{"formula": "trigonal Mn2SnF6", "sg": "P-31m, No. 162", "xc": "r²SCAN", "average electron effective mass [mₑ]": 0.63}
{"formula": "trigonal ScInCr2O8", "sg": "P-3m1, No. 164", "xc": "vdW-DF-cx", "harmonic mean of the directional hole effective masses [mₑ]": 2.311}
{"formula": "trigonal Co2Al2Si", "sg": "P-3m1, No. 164", "xc": "DFT-LDA", "average DOS within approximately ±0.4 eV of the Fermi level [states/eV per atom]": 0.578}
{"formula": "tetragonal ZrPd14In", "sg": "P4/mmm, No. 123", "case": "neutral palladium vacancy defect (site 5 of 5), 32-atom host supercell, chemical potentials taken from the elemental phases", "xc": "AM05", "remark": "doubtful: it includes the strain energy of another functional's geometry", "energy of formation [eV]": 1.72}
{"formula": "La5Co2Te", "sg": "Fmmm", "case": "Se substituting for Te, 1 in 4", "xc": "DFT-LDA", "average DOS within approximately ±0.4 eV of the Fermi level [states/eV per atom]": 1.027}
{"formula": "trigonal KMgSbCl6", "sg": "P312, No. 149", "xc": "r²SCAN", "volume per atom [Å^3/atom]": 29.7}
{"formula": "Fe2ZnAl", "sg": "P4/mmm", "xc": "r2SCAN-L", "net magnetic moment μ [μB per atom]": 1.08}
{"formula": "orthorhombic UO3 (uranium trioxide)", "sg": "P212121, No. 19", "case": "(100)-oriented surface, 10.4 Å thick", "xc": "r2SCAN+rVV10", "ionization potential [eV]": 7.24}
{"formula": "cubic Cs2TlMnCl6", "sg": "Fm-3m, No. 225", "xc": "PET-OMat-S (machine-learned potential)", "remark": "without LO-TO splitting", "maximum zone-center phonon frequency (no LO-TO splitting) [cm-1]": 230}
{"formula": "monoclinic MgCoF5", "sg": "C2/c, No. 15", "case": "neutral magnesium vacancy defect, 28-atom host supercell, chemical potentials taken from the elemental phases", "xc": "GGA-PBEsol", "remark": "not the ground state; doubtful", "energy of formation [eV]": 8.61}
{"formula": "monoclinic ZrPt4S5Se5", "sg": "Cm, No. 8", "case": "2D sheet, 1-layer slab", "xc": "SCAN+rVV10", "calculated band gap [eV]": 1.20}
{"formula": "monoclinic Mg6PSe5", "sg": "Cm, No. 8", "case": "closely spaced dopants", "xc": "HSE", "remark": "doubtful: it includes the strain energy of another functional's geometry", "E_int of the pair (< 0 for attraction) [eV]": -1.950}
{"formula": "(10-11) rhombohedral Hf3N2 surface", "sg": "R-3c, No. 167", "case": "4.6 Å thick", "xc": "GGA-PBEsol", "work function [eV]": 3.20}
{"formula": "CdSn4Te5", "sg": "I4/mmm", "xc": "r²SCAN", "average DOS within approximately ±0.4 eV of the Fermi level [states/eV per atom]": 0.115}
{"formula": "cubic Fr2NiCl6", "sg": "Fm-3m, No. 225", "xc": "r2SCAN+rVV10", "calculated direct gap Eg,dir [eV]": 0.972}
{"formula": "orthorhombic Mo2C (dimolybdenum carbide)", "sg": "Pnnm, No. 58", "case": "(010)-oriented surface, 5.2 Å thick", "xc": "HSE", "calculated band gap [eV]": 0.00, "measured": "bulk Mo2C (phase not stated): band gap = 0 eV (a metal, no gap)"}
{"formula": "triclinic LaRhAl11", "sg": "P-1, No. 2", "case": "neutral rhodium self-interstitial, periodic cell with 26 atoms", "xc": "r²SCAN", "average DOS within approximately ±0.4 eV of the Fermi level [states/eV per atom]": 0.361}
{"formula": "TiTa2Mo5", "sg": "I4/mmm", "case": "neutral Ta vacancy, 32-atom cell, from the pure elements", "xc": "BEEF-vdW", "remark": "doubtful: it includes the strain energy of another functional's geometry", "energy of formation [eV]": 4.14}
{"formula": "SrRuCoAs2", "sg": "I-4m2", "case": "Ba substituting for Sr, 1 in 5", "xc": "SCAN+rVV10", "average DOS within approximately ±0.4 eV of the Fermi level [states/eV per atom]": 0.405}
{"formula": "MgIn2Po4", "sg": "I-42m", "case": "(101) surface, 17.1 Å film", "xc": "HISS", "calculated band gap [eV]": 1.10}
{"formula": "Ti3Mo2Zn", "case": "(101) film, about 9 Å thick ({310} on the underlying cubic axes), with V for the outermost Ti", "xc": "vdW-DF-cx", "work function [eV]": 3.22}
{"formula": "triclinic Cd3Hg3S5Se", "sg": "P1, No. 1", "case": "indium substitutional on mercury (site 1 of 3), 1 out of 9", "xc": "DFT-LDA", "remark": "doubtful: it includes the strain energy of another functional's geometry", "substitutional energy [eV]": -0.50}
{"formula": "monoclinic Mn3Fe3Pt2Ni4", "sg": "P2/m, No. 10", "case": "neutral nickel antisite on the manganese site (next to 4 Mn, 4 Ni and 4 Pt), 36-atom host supercell, chemical potentials taken from the elemental phases", "xc": "r²SCAN", "remark": "doubtful: it includes the strain energy of another functional's geometry", "energy of formation [eV]": -0.19}
{"formula": "tetragonal Sc2ZrAlC", "sg": "P4/mmm, No. 123", "xc": "DFT-LDA", "calculated band gap [eV]": 0.00}
{"formula": "NaCl-type lanthanum monoselenide", "xc": "r²SCAN", "volume per atom [Å^3/atom]": 28.5, "measured": "volume = 27.60 Å³/atom (diffraction)"}
{"formula": "A15 Mo3Pt", "sg": "Pm-3n, No. 223", "case": "copper substitutional on platinum, 1 out of 8", "xc": "PET-OMAD-S (machine-learned potential)", "substitutional energy [eV]": 0.98}
{"formula": "La3Bi2Te", "sg": "P-3m1", "case": "neutral Bi-on-Te antisite, 24-atom cell", "xc": "MS0", "average DOS within approximately ±0.4 eV of the Fermi level [states/eV per atom]": 0.330}
{"formula": "Cd2SeS", "sg": "Cmmm", "xc": "MACE-MPA-0 (machine-learned potential)", "CdSe–CdS mixing energy (P42/mnm endmembers as reference) [meV/atom]": 0.668}
{"formula": "(001) cubic PdGa surface", "sg": "P213, No. 198", "case": "12.2 Å thick", "xc": "GGA-PBEsol", "work function [eV]": 4.53}
{"formula": "orthorhombic Ta3NbW4", "sg": "Pmmm, No. 47", "case": "chromium substitutional on niobium, 1 out of 4", "xc": "r2SCAN+rVV10", "average DOS within approximately ±0.4 eV of the Fermi level [states/eV per atom]": 0.682}
{"formula": "monoclinic Rb2ZnAsH", "sg": "P21/m, No. 11", "case": "gallium substitutional on zinc, 1 out of 6", "xc": "DFT-LDA", "calculated HOMO-LUMO energy gap ΔEHL [eV]": 0.094}
{"formula": "tetragonal VCr2", "sg": "I4/mmm, No. 139", "xc": "GGA-PBEsol", "formation enthalpy [eV per atom]": -0.09}